First-principles data

Compound	Space group	Method	Result	experiment
IrLaS6	R-3, rhombohedral	DFT-r2SCAN	highest Γ-point phonon frequency without LO–TO splitting 481 cm-1; Raman shift of the most intense peak 365 cm-1; dS/dΩ of the strongest Raman line with ω > 50 cm⁻¹ 1193.7 10⁻⁹ per cm and steradian; Raman efficiency summed over all non-longitudinal modes above 50 cm⁻¹ 4750.3 10⁻⁹ per cm and steradian; integrated intensity of the strongest Raman peak relative to the total above 50 cm⁻¹ (LO modes excluded) 25 %	-
demicheleite-(Cl) (bismuth sulfide chloride)	Pnma, orthorhombic	r2SCAN+rVV10	highest Γ-point phonon frequency without LO–TO splitting 304 cm-1; Raman shift of the most intense peak 289 cm-1; dS/dΩ of the strongest Raman line with ω > 50 cm⁻¹ 2460.2 10⁻⁹ per cm and steradian; Raman efficiency summed over all non-longitudinal modes above 50 cm⁻¹ 8794.3 10⁻⁹ per cm and steradian; integrated intensity of the strongest Raman peak relative to the total above 50 cm⁻¹ (LO modes excluded) 28 %	-
NbGaSr2O6	I4/m, tetragonal	DFT-r2SCAN	highest Γ-point phonon frequency without LO–TO splitting 835 cm-1; ν (strongest IR line) 238 cm-1; strongest IR peak intensity normalized to the sum of all IR intensities 29 %; maximum IR mode intensity 3297 km/mol per formula unit; volume-normalized sum of all IR mode intensities 94.03 km/mol per Å³	-
GaSr3N3	P63/m, hexagonal	DFT-r2SCAN	highest Γ-point phonon frequency without LO–TO splitting 593 cm-1; ν (strongest IR line) 379 cm-1; strongest IR peak intensity normalized to the sum of all IR intensities 44 %; maximum IR mode intensity 2532 km/mol per formula unit; volume-normalized sum of all IR mode intensities 42.99 km/mol per Å³	-
lead bromofluoride (PbBrF)	Pnma, orthorhombic	r2SCAN+rVV10	highest Γ-point phonon frequency without LO–TO splitting 285 cm-1; wavenumber of the most intense Raman band in the 120–400 cm⁻¹ region 195 cm-1; scattering efficiency S of the strongest band at Raman shifts from 120 to 400 cm⁻¹ 82.9 10⁻⁹ per cm and steradian; combined scattering efficiency of all Raman peaks from 120 to 400 cm⁻¹ (longitudinal optical phonons omitted) 141.1 10⁻⁹ per cm and steradian; fraction of the full spectrum's integrated Raman intensity due to the strongest line from 120 to 400 cm⁻¹ 5 %	-
NiCoSi4	P4/mmm, tetragonal	DFT-r2SCAN	highest Γ-point phonon frequency without LO–TO splitting 434 cm-1; minimum optical vibrational frequency 193 cm-1; root-mean-square vibrational frequency 300 cm-1	-
ReCaH8	Imm2, orthorhombic	DFT-r2SCAN	highest Γ-point phonon frequency without LO–TO splitting 2109 cm-1; minimum optical vibrational frequency -779 cm-1	-
KLuS2	R-3m	DFT-r2SCAN	highest Γ-point phonon frequency without LO–TO splitting 286 cm-1; Raman shift of the most intense peak 220 cm-1; dS/dΩ of the strongest Raman line with ω > 50 cm⁻¹ 146.9 10⁻⁹ per cm and steradian; Raman efficiency summed over all non-longitudinal modes above 50 cm⁻¹ 170.9 10⁻⁹ per cm and steradian; integrated intensity of the strongest Raman peak relative to the total above 50 cm⁻¹ (LO modes excluded) 86 %	highest zone-centre phonon = 287 cm⁻¹ (single crystal, 300 K, Raman)